First-principles data

Calculations on CaBa$_2$TeO$_6$ in Fm$\bar{3}$m, no. 225 with r2SCAN yield a theoretical band gap E$_g$ of 4.2 eV. Calculations on Rb2Pd3S4 in Fmmm with r2SCAN+rVV10 yield a theoretical band gap E$_g$ of 1.3 eV. Calculations on KLiPo in P4/nmm with HSE06 yield a theoretical band gap E$_g$ of 2.3 eV. Calculations on alpha-Bi$_2$O$_3$ with HSE06 yield a theoretical band gap E$_g$ of 3.4 eV. Measurements on it find a band gap of 2.8 eV (α, monoclinic). With r2SCAN, we obtain for Sn$_3$Hg$_2$F$_{14}$ in I4/m, no. 87 a theoretical band gap E$_g$ of 2.4 eV. Calculations on ZrTl$_2$TeO$_6$ in Fm$\bar{3}$m, no. 225 with HSE06 yield a theoretical band gap E$_g$ of 1.8 eV. With r2SCAN+rVV10, we obtain for hexagonal TiBaS$_3$ in P6$_3$/mmc, no. 194 a theoretical band gap E$_g$ of 0.0 eV. In the lab, TiBaS3 (P63/mmc) shows a band gap of 0.35 eV (lowest absorption edge in polarised infrared transmission). Calculations on AlAgP$_2$S$_6$ in C2, no. 5 with HSE06 yield a theoretical band gap E$_g$ of 2.7 eV. Calculations on InTe in R3m, no. 160 with HSE06 yield a theoretical band gap E$_g$ of 1.1 eV. Measurements on InTe (I4/mcm) find a band gap of 0.22 eV (polycrystal, optical absorption). Calculations on SrSb in Fm$\bar{3}$m, no. 225 with LDA yield a theoretical band gap E$_g$ of 0.0 eV. With r2SCAN, we obtain for MgPbGe$_2$O$_6$ in C2/c, no. 15 a theoretical band gap E$_g$ of 3.8 eV. With PBEsol, we obtain for NbMoSi4 in F222 a theoretical band gap E$_g$ of 0.0 eV. With HSE06+D3, we obtain for beta-HgI$_2$O$_6$ a theoretical band gap E$_g$ of 4.3 eV. Calculations on AlNa$_2$RbH$_6$ in R3m, no. 160 with HSE06 yield a theoretical band gap E$_g$ of 3.3 eV. Calculations on CdCaO$_2$ in I4$_1$/amd, no. 141 with HSE06 yield a theoretical band gap E$_g$ of 2.5 eV. Experiment gives Cd0.5Ca0.5O (alloy, Fm-3m) an optical gap of 2.83 eV. Calculations on Sn$_3$TeSe$_5$ in P31m, no. 157 (start: r²SCAN) with GW (G0W0 from r2SCAN) yield a theoretical band gap E$_g$ of 1.1 eV.